Calculated properties

Formula & Space group & Theory & Result & measured \\
\hline
B5As2Sb3 & R3m & PET-OMat-S (machine-learned potential) & polycrystalline shear modulus in the Voigt-Reuss-Hill approximation 88.76 GPa; E_Hill 208.2 GPa; C11 229.3 GPa; C12 47.88 GPa; C13 37.48 GPa; C33 251.6 GPa & - \\
wurtzite MgO & P63mc & PBEsol & polycrystalline shear modulus in the Voigt-Reuss-Hill approximation 41.09 GPa; E_Hill 110.0 GPa; C11 195.5 GPa; C12 104.5 GPa; C13 100.1 GPa & MgO (Fm-3m): shear modulus = 132 GPa (ceramic, 298 K, extrapolated to zero porosity); MgO (rock-salt, Fm-3m): Young's modulus = 300 GPa \\
Mn3Pd & P-6m2 & PET-OMat-S (machine-learned potential) & polycrystalline shear modulus in the Voigt-Reuss-Hill approximation 82.04 GPa; E_Hill 128.0 GPa; C11 135.9 GPa; C12 -48.49 GPa; C13 -22.00 GPa; C33 192.2 GPa & - \\
fcc platinum & - & MACE-MPA-0 (machine-learned potential) & polycrystalline shear modulus in the Voigt-Reuss-Hill approximation 49.09 GPa; E_Hill 138.2 GPa; C11 292.8 GPa; C12 228.8 GPa; C44 65.45 GPa & shear modulus = 61 GPa (fcc, commercial purity), Young's modulus = 170 GPa (fcc, 293 K), C11 = 346.7 GPa (fcc, 298 K), C12 = 245.8 GPa (single crystal, 300 K, inelastic X-ray scattering), C44 = 76.5 GPa (fcc) \\